Calculated properties

CuBiTe2 [R-3m, #166] | SevenNet-0 (machine-learned potential) | single-crystal elastic constant C44 19.40 GPa | νH 0.392 | polycrystalline longitudinal sound velocity 3.021 km/s | polycrystalline transverse sound velocity 1.272 km/s | Debye temperature (elastic) 142.5 K
L12 TiZn3 [Pm-3m] | PBE | single-crystal elastic constant C44 74.02 GPa | direction-averaged Drude plasma frequency 4.688 eV | ρ × λ (directional average) 9.349 10⁻¹⁶ Ω m² | νH 0.312 | polycrystalline longitudinal sound velocity 4.821 km/s | polycrystalline transverse sound velocity 2.519 km/s
Sc2LuAlO6 [R3, #146] | MACE-MPA-0 (machine-learned potential) | single-crystal elastic constant C44 87.88 GPa | νH 0.294 | polycrystalline longitudinal sound velocity 7.237 km/s | polycrystalline transverse sound velocity 3.909 km/s | Debye temperature (elastic) 575.3 K
fcc Pb | PBEsol+SOC | single-crystal elastic constant C44 18.16 GPa; vs experiment: C44 = 15 GPa (cubic, single crystal, 298 K, adiabatic)
InN | WC (remark: doubtful) | single-crystal elastic constant C44 39.92 GPa | νH 0.332 | hardness (Vickers, empirical estimate) 6.950 GPa | polycrystalline longitudinal sound velocity 5.215 km/s | polycrystalline transverse sound velocity 2.614 km/s | Debye temperature (elastic) 347.3 K; vs experiment: Knoop hardness = 1140 kgf/mm², or 11.18 GPa (wurtzite), Debye temperature = 660 K (wurtzite, calorimetric, calorimetry); InN (P63mc): C44 = 55 GPa (film, grazing-incidence inelastic x-ray scattering)
Al3NP2 [P3m1, #156] | PBEsol | single-crystal elastic constant C44 41.87 GPa | νH 0.301 | hardness (Vickers, empirical estimate) 7.109 GPa | polycrystalline longitudinal sound velocity 8.001 km/s | polycrystalline transverse sound velocity 4.272 km/s | Debye temperature (elastic) 554.4 K
Cs2CdPbI6 [Fm-3m, #225] | PBEsol | single-crystal elastic constant C44 5.21 GPa | νH 0.328 | polycrystalline longitudinal sound velocity 2.463 km/s | polycrystalline transverse sound velocity 1.247 km/s | Debye temperature (elastic) 117.4 K
Ti4Cu5Ni [P4/mmm, #123] | EAM (force field) | single-crystal elastic constant C44 80.89 GPa | νH 0.367
Hf2PtCu [P4/mmm, #123] | SevenNet-l3i5 (machine-learned potential) | single-crystal elastic constant C44 46.43 GPa | νH 0.403 | polycrystalline longitudinal sound velocity 3.656 km/s | polycrystalline transverse sound velocity 1.475 km/s | Debye temperature (elastic) 190.6 K
Ba2TiNbO6 [P4/mmm, #123] | SevenNet-0 (machine-learned potential) | single-crystal elastic constant C44 82.88 GPa
RbLaAsCl [R3m, #160] | PET-OMAD-S (machine-learned potential) | single-crystal elastic constant C44 19.19 GPa
In5Ga2P4As3 [R3m] | GFN1-xTB (tight binding) | single-crystal elastic constant C44 15.79 GPa
TiSi5N8 [R-3m, #166] | MACE-MPA-0 (machine-learned potential) | single-crystal elastic constant C44 203.9 GPa | νH 0.206 | polycrystalline longitudinal sound velocity 12.06 km/s | polycrystalline transverse sound velocity 7.336 km/s | Debye temperature (elastic) 1163 K
La2HgSnO6 [R-3, #148] | SevenNet-l3i5 (machine-learned potential) | single-crystal elastic constant C44 13.71 GPa | νH 0.406 | polycrystalline longitudinal sound velocity 3.847 km/s | polycrystalline transverse sound velocity 1.531 km/s | Debye temperature (elastic) 206.0 K
ilmenite MgSnO3 | PET-OMat-S (machine-learned potential) | single-crystal elastic constant C44 65.08 GPa | νH 0.276 | polycrystalline longitudinal sound velocity 6.614 km/s | polycrystalline transverse sound velocity 3.677 km/s | Debye temperature (elastic) 536.5 K
TaSi5C6 [P31m, #157] | PET-OMat-S (machine-learned potential) | single-crystal elastic constant C44 116.6 GPa | νH 0.227 | polycrystalline longitudinal sound velocity 8.728 km/s | polycrystalline transverse sound velocity 5.185 km/s | Debye temperature (elastic) 766.7 K
KSbS2 [R-3m, #166] | MACE-MPA-0+D3(BJ) (machine-learned potential) | single-crystal elastic constant C44 27.59 GPa | νH 0.288 | polycrystalline longitudinal sound velocity 4.454 km/s | polycrystalline transverse sound velocity 2.431 km/s | Debye temperature (elastic) 273.1 K
Cu2GaAlO4 [P-3m1] | SevenNet-l3i5 (machine-learned potential) | single-crystal elastic constant C44 32.47 GPa
Ga3AlN2P2 [P3m1, #156] | PET-MAD-S 1.6 (machine-learned potential) | single-crystal elastic constant C44 56.87 GPa | νH 0.267 | hardness (Vickers, empirical estimate) 9.826 GPa | polycrystalline longitudinal sound velocity 6.800 km/s | polycrystalline transverse sound velocity 3.836 km/s | Debye temperature (elastic) 511.6 K
InAlO3 [R-3c, #167] | SevenNet-l3i5 (machine-learned potential) | single-crystal elastic constant C44 86.59 GPa | νH 0.341 | polycrystalline longitudinal sound velocity 6.407 km/s | polycrystalline transverse sound velocity 3.149 km/s | Debye temperature (elastic) 484.4 K
2H-Ag | PET-OMat-S (machine-learned potential) | single-crystal elastic constant C44 22.31 GPa | νH 0.371 | polycrystalline longitudinal sound velocity 3.452 km/s | polycrystalline transverse sound velocity 1.562 km/s | Debye temperature (elastic) 200.6 K; vs experiment: Ag (Fm-3m): Poisson's ratio = 0.367 (293 K, isotropic aggregate), transverse speed of sound = 1.61 km/s (298 K), Debye temperature = 214 K (from elastic constants); Ag (phase not stated): longitudinal speed of sound = 3.65 km/s (bulk (plate) velocity)
hexagonal YGaO3 [P63cm, #185] | r2SCAN | single-crystal elastic constant C44 109.7 GPa | νH 0.300 | polycrystalline longitudinal sound velocity 7.091 km/s | polycrystalline transverse sound velocity 3.789 km/s | Debye temperature (elastic) 546.0 K
LuInGa2O6 [P-3m1, #164] | SevenNet-l3i5 (machine-learned potential) | single-crystal elastic constant C44 94.56 GPa | νH 0.309 | polycrystalline longitudinal sound velocity 6.049 km/s | polycrystalline transverse sound velocity 3.181 km/s | Debye temperature (elastic) 461.8 K
body-centered cubic Ta | PBEsol | single-crystal elastic constant C44 77.16 GPa; vs experiment: C44 = 82 GPa (bcc)
Y3Sc2AlN6 [P3m1, #156] | MACE-MPA-0 (machine-learned potential) | single-crystal elastic constant C44 117.5 GPa
InAl3O6 [R3] | MACE-MPA-0 (machine-learned potential) | single-crystal elastic constant C44 98.89 GPa | νH 0.272 | polycrystalline longitudinal sound velocity 8.345 km/s | polycrystalline transverse sound velocity 4.672 km/s | Debye temperature (elastic) 725.9 K
Hg2STe [P3m1, #156], in the unit cell of Cd2STe | PET-OMat-S+D3(BJ) (machine-learned potential) | single-crystal elastic constant C44 5.69 GPa | νH 0.422 | polycrystalline longitudinal sound velocity 2.802 km/s | polycrystalline transverse sound velocity 1.028 km/s | Debye temperature (elastic) 112.1 K
cubic VC, P = 3 GPa | PBEsol | single-crystal elastic constant C44 192.2 GPa | νH 0.226 | polycrystalline longitudinal sound velocity 10.33 km/s | polycrystalline transverse sound velocity 6.148 km/s | Debye temperature (elastic) 984.6 K; vs experiment: VC (Fm-3m) at ambient pressure: Poisson's ratio = 0.22 (298 K)
V2CoIrSi8 [R3m, #160] | PET-OMat-S (machine-learned potential) | single-crystal elastic constant C44 106.2 GPa
PbGe2Se3 [P-3m1] | PET-MAD-S 1.6 (machine-learned potential) | single-crystal elastic constant C44 48.09 GPa | νH 0.257 | polycrystalline longitudinal sound velocity 3.865 km/s | polycrystalline transverse sound velocity 2.211 km/s | Debye temperature (elastic) 250.9 K
Sn3Ge2 [P4/mbm, #127] | PET-OMat-S (machine-learned potential) | single-crystal elastic constant C44 18.10 GPa | νH 0.391 | polycrystalline longitudinal sound velocity 3.090 km/s | polycrystalline transverse sound velocity 1.305 km/s | Debye temperature (elastic) 150.9 K
SnPbSSe [R3m] | MACE-MPA-0 (machine-learned potential) | single-crystal elastic constant C44 27.40 GPa | νH 0.313 | polycrystalline longitudinal sound velocity 3.276 km/s | polycrystalline transverse sound velocity 1.709 km/s | Debye temperature (elastic) 188.3 K